Simulation summary

Pb₂SnTiO₆ [P4/mmm] by SevenNet-0 (machine-learned potential) -> volume 13.3 Å³/atom
HfTi₂TaSi₄ [Pmmm], at 12 GPa by MACE-MPA-0 (machine-learned potential) -> volume 14.4 Å³/atom
La₂LuAl₃O₉ [Cmmm] by PET-OMat-S+D3(BJ) (machine-learned potential) -> volume 10.5 Å³/atom
In₃AlN₄ [Pm], -1% uniaxial strain along [100] by DFT (r2SCAN) -> volume 14.1 Å³/atom
TiNbRuAl [F4̄3m], at 7.5 GPa by MACE-MPA-0 (machine-learned potential) -> volume 15.4 Å³/atom
B27 titanium monosilicide, +1% uniaxial strain along [001] by MACE-MPA-0 (machine-learned potential) -> volume 14.8 Å³/atom
Ba2Au2CS [P-6m2] by DFT-PBEsol -> volume 23.0 Å³/atom
Fe₂Co₅Ni [P4/mmm], +1% uniaxial strain along [001] by PET-OMat-S (machine-learned potential) -> volume 11.1 Å³/atom
ZrNbC₂ [R3̄m] by DFT (r2SCAN) -> volume 12.1 Å³/atom
wurtzite MgS [P63mc] by DFT-PBE -> volume 23.0 Å³/atom [experiment: MgS (Fm-3m): volume = 17.61 Å³/atom (diffraction)]
zinc-blende CdTe [F-43m] by PBE+D3(BJ) -> volume 34.6 Å³/atom [experiment: volume = 34.01 Å³/atom (diffraction)]
B2 MgAg [Pm-3m] by SevenNet-0 (machine-learned potential) -> volume 18.6 Å³/atom [experiment: volume = 17.64 Å³/atom (diffraction)]
BC8 germanium by GFN1-xTB (tight binding) -> volume 22.6 Å³/atom [experiment: Ge (Fd-3m): volume = 22.64 Å³/atom (298 K, diffraction)]
wurtzite SiGe, +3% biaxial strain in the (0001) plane by Tersoff (force field) -> volume 22.3 Å³/atom
Cs₂AgTaS₄ [Fddd], +1.5% uniaxial strain along [100] by DFT-PBEsol -> volume 31.8 Å³/atom [experiment: unstrained Cs2AgTaS4 (Fddd): volume = 32.40 Å³/atom (diffraction)]
Ba6SnPbO2 [Fm-3m] by DFT-PBE (remark: doubtful) -> volume 34.0 Å³/atom